Simulation summary

Tl$_{2}$HfCl$_{2}$Br$_{4}$ [#12]
functional: r2SCAN
atomic volume: 31.4 Å³ per atom

TaNi2 [Cmmm]
functional: PBEsol
atomic volume: 12.7 Å³ per atom
measured: TaNi2 (I4/mmm): volume 13.23 Å³/atom (diffraction)

LuTeCl [#129]
functional: r2SCAN
atomic volume: 24.4 Å³ per atom

W$_{2}$MoC$_{2}$Si [#8]
functional: r2SCAN+D3(BJ)
atomic volume: 11.8 Å³ per atom

GeSbS3 [R-3]
functional: rVV10
atomic volume: 24.5 Å³ per atom

AgInS$_{2}$ [#166]
functional: r2SCAN
atomic volume: 19.9 Å³ per atom
measured: volume 19.76 Å³/atom (diffraction)

Ge$_{3}$P$_{2}$As [#12]
functional: PET-OMAD-S (machine-learned potential)
atomic volume: 20.8 Å³ per atom

Mg$_{3}$CdO$_{4}$ [#47], -0.75% uniaxial strain parallel to [100]
functional: r2SCAN
atomic volume: 10.4 Å³ per atom